[PW91] CoNbS₄, sheet, +1% uniaxial strain along a shortest lattice vector (remark: doubtful: the gap is so narrow that the bands may be crossed or inverted): computed band gap = 0.05 eV
[DFT-PBEsol] Li₃Zr₂Ir₃B (R3m, No. 160), -2.25% uniaxial strain along [0001], other dimensions held: computed band gap = 0.00 eV
[HSE06@PBE] tantala (Cmmm, No. 65), -2.4% uniaxial strain along [001]: computed band gap = 4.01 eV [measured: unstrained Ta2O5 (Amm2): band gap = 4.0 eV (powder, diffuse reflectance)]
[GFN1-xTB (tight binding)] β-silicon nitride, at 6 GPa: computed band gap = 5.03 eV [measured: Si3N4 (cubic spinel, Fd-3m) at ambient pressure: band gap = 4.8 eV (powder, soft X-ray absorption and emission spectroscopy)]
[DFT-r2SCAN] RuNi₃Cu₂Al₄ (P3m1, No. 156): computed band gap = 0.00 eV
[GW (G0W0 from PBE)] CuAu-ordered GaAlN₂ (P4̄m2, No. 115): computed band gap = 4.31 eV
[DFT-PBEsol] Ti2MoN3 (Immm): computed band gap = 0.00 eV
[DFT-HSE06] Al2PSb (R3m), +0.8% biaxial strain in the (0001) plane: computed band gap = 1.07 eV
[DFT-r2SCAN] MgCu₆Zn (P4/mmm, No. 123): computed band gap = 0.00 eV
[DFT-PBEsol] InGa₂Al₃N₆ (P3m1, No. 156), +3.38% shear strain between [1-100] and [0001]: computed band gap = 0.99 eV
[PW91] HfCo₆Ge₆ (P6/mmm, No. 191): computed band gap = 0.00 eV
[DFT-HSE06] calcium sulphate (F4̄3m, No. 216), +1% uniaxial strain along [111]: computed band gap = 6.55 eV
[DFT (LDA)] CsKSiF₆ (F4̄3m, No. 216), -0.75% uniaxial strain along [110]: computed band gap = 6.91 eV
[DFT-PBE] Sr2FeSeO6 (Fm-3m): computed band gap = 0.00 eV
[GLLB-SC] SnGeN₂ (Ima2, No. 46), -1.5% biaxial strain in the (001) plane: computed band gap = 1.31 eV
[HSE06@PBE] BaSrHf₂O₆ (P4/mmm, No. 123), +1% uniaxial strain along [110] (remark: doubtful: the cells may differ in a second way, such as a distortion that only some of them made, so their differences needn't come from the stated change): computed band gap = 5.36 eV